DFT results

[BEEF-vdW] PbO2 (Pnma): electronic DOS in a window of about ±0.4 eV centered on the Fermi energy = 0.586 states/eV per atom
[MACE-MPA-0 (machine-learned potential)] CdHg4Se2Te3 (I-4m2): C44 = 19.23 GPa, ν (Hill average) = 0.339, longitudinal wave speed cL in a polycrystal = 2.801 km/s, S-wave velocity of the polycrystalline material = 1.382 km/s, ΘD (elastic) = 141.8 K
[r²SCAN+rVV10] Hf4Fe2PdPtSb4 (#82): CBM effective mass = 1.43 m₀
[r²SCAN+D3(BJ)] SrAgBi (#216), (110) surface, thickness t = 7.5 Å: specific surface energy = 0.73 J/m^2
[HISS] LaHfAu2Ga2 (#38), neutral vacant gold site (VAu), supercell of 24 atoms (remark: doubtful: the average over energy may be far from the value at the Fermi level itself, and can even change the other way): electronic DOS in a window of about ±0.4 eV centered on the Fermi energy = 0.516 states/eV per atom
[r²SCAN+rVV10] Sc7Ge2Te2 (#44), (010) surface, thickness t = 20.6 Å: specific surface energy = 1.64 J/m^2
[HSEsol] ordered TlBr0.8I0.2 (#12), (110) surface, thickness t = 8.9 Å: computed lowest direct bandgap = 3.439 eV
[HSE06 hybrid DFT] Pd2In (Pnma), (010) surface, 8.4 Å film: computed VBM–CBM gap = 0.00 eV
[BEEF-vdW] In4SnSe8 (#160), phosphorus on the selenium site (PSe) (next to 3 In), 1 in every 16 substituted (remark: doubtful: it includes the strain energy of another functional's geometry): energy of substitution = 2.17 eV
[r2SCAN meta-GGA] TiW3N4 (#44), neutral vacant tungsten site (VW) (site 1 of 2), supercell of 32 atoms: electronic DOS in a window of about ±0.4 eV centered on the Fermi energy = 0.229 states/eV per atom
[TM] Sr3Au2Rh2Ge4 (C2/m): electronic DOS in a window of about ±0.4 eV centered on the Fermi energy = 0.469 states/eV per atom
[AM05] Cr4SnSe8 (#166), neutral vacant selenium site (VSe) (site 2 of 2), supercell of 26 atoms: total magnetic moment per cell = 22.16 μB, largest atomic spin magnetic moment = 3.090 μB
[DFT (PBEsol)] ZrTi2TaN4 (#10): electronic DOS in a window of about ±0.4 eV centered on the Fermi energy = 0.405 states/eV per atom
[DFT-LDA] Ba3SrIr2O8 (Amm2) (remark: doubtful: it includes the strain energy of another functional's geometry): ΔH_mix relative to Ba2IrO4 (I4/mmm) and Sr2IrO4 (I4/mmm) = 5.522 meV per atom
[r2SCAN meta-GGA] Nb2Cr3Co (#166), neutral vacant niobium site (VNb), supercell of 24 atoms: electronic DOS in a window of about ±0.4 eV centered on the Fermi energy = 1.161 states/eV per atom
[HSE06 hybrid DFT] AgCuIn2Bi2 (#22), (110) surface, thickness t = 9.7 Å: electronic DOS in a window of about ±0.2 eV centered on the Fermi energy = 0.375 states/eV per atom
[HSE12s] BaPdGeSi2 (#107), (100) surface, thickness t = 4.4 Å: WF = 3.54 eV
[DFT (PBEsol)] ordered Ca5N2Se0.5S1.5 (#1): S-wave velocity of the polycrystalline material = 3.392 km/s, ΘD (elastic) = 411.8 K
[vdW-DF3-opt2] Y5PtAu4 (#123), (110) surface, thickness t = 10.0 Å: electronic DOS in a window of about ±0.2 eV centered on the Fermi energy = 0.813 states/eV per atom
[DFT (PBEsol)] Be12Fe (#139), titanium on the iron site (TiFe), 1 in every 4 substituted: energy of substitution = -0.62 eV
[r²SCAN+rVV10] CrSeBr (#59): ΔHf = -1.04 eV/atom
[DD-RSH-CAM] ScSbO4 (#15), neutral vacant oxygen site (VO) (next to 2 Sb and 1 Sc), supercell of 24 atoms: computed widest gap in the density of states around EF = 4.251 eV, computed electronic gap between occupied and empty levels = 4.251 eV
[HSE06 hybrid DFT] Cd2OS (#36), (110) surface, thickness t = 3.5 Å: mean nearest-neighbour (NN) spacing = 2.169 Å, z_max − z_min of the slab's atomic positions = 2.873 Å, shortest interatomic distance d_min = 2.078 Å
[SCAN0] CaAgTaS4 (#63), antimony on the calcium site (SbCa), 1 in every 4 substituted (remark: doubtful: a hybrid seldom loses a moment, so this one has probably kept a false state from its start): computed widest gap in the density of states around EF = 1.992 eV, computed electronic gap between occupied and empty levels = 0.000 eV, total magnetic moment per cell = 0.000 μB, largest atomic spin magnetic moment = 0.000 μB
[DFT (PBEsol)] elpasolite Cs2NaTbCl6, bromine on the chlorine site (BrCl), 1 in every 18 substituted: computed widest gap in the density of states around EF = 1.812 eV, computed electronic gap between occupied and empty levels = 0.230 eV [experimental value: Cs2NaTbCl6 (Fm-3m): optical gap 5.08 eV (nanostructure, UV-vis absorption)]
[r2SCAN meta-GGA] TaRhNiZn (#119), niobium on the tantalum site (NbTa), 1 in every 8 substituted (remark: doubtful: the average over energy may be far from the value at the Fermi level itself, and can even change the other way): electronic DOS in a window of about ±0.4 eV centered on the Fermi energy = 0.550 states/eV per atom
[r2SCAN meta-GGA] InMnVF6 (#149), neutral manganese self-interstitial (Mn_i), supercell of 27 atoms: maximum displacement of a host atom from its unrelaxed position = 0.385 Å
[DFT-LDA] ZrAu2Ga, thin (110)-oriented layer, thickness ≈ 9 Å, Ag substituted for the outermost Au: electronic DOS in a window of about ±0.2 eV centered on the Fermi energy = 0.604 states/eV per atom
[MACE-MPA-0+D3(BJ) (machine-learned potential)] AgGaP2Se6 (C2): ΔHf = -0.23 eV/atom
[DFT (PBEsol)] CaIrGaAl (#12): electronic DOS in a window of about ±0.2 eV centered on the Fermi energy = 0.495 states/eV per atom, G_VRH = 36.80 GPa, Young's modulus (Voigt–Reuss–Hill average) = 92.47 GPa, ν (Hill average) = 0.257, longitudinal wave speed cL in a polycrystal = 3.965 km/s, S-wave velocity of the polycrystalline material = 2.269 km/s
[HSE06 hybrid DFT] Mg3Rh2NiIn3 (#189), (10-10) surface, thickness t = 13.1 Å: WF = 4.08 eV
[DFT-LDA] SrGaSiH (#156), (11-20) surface, thickness t = 4.2 Å (remark: doubtful: it includes the strain energy of another functional's geometry): specific surface energy = 1.01 J/m^2